{"compound": "lead copper oxide PbCu2O2", "space_group": "C2/c", "method": "r2SCAN, corrected for spin-orbit coupling", "theoretical direct band gap [eV]": 0.89, "observed": "band gap = 1.7 eV (powder, optical measurement)"}
{"compound": "pseudo-hollandite TlCr5Se8", "method": "optB86b-vdW", "formation energy from the elements [eV/atom]": -0.53}